Experimentally, Ba2CuF6 (Cmce) has a = 15.792, b = 5.915, c = 5.814 Å (diffraction, on the paper's own axes). Calculations on barium copper fluoride (Ba2CuF6) in Cmce, #64 with r2SCAN yield a cell length a of 15.79 Å, a length of lattice vector b of 5.831 Å and a unit-cell parameter c of 5.924 Å.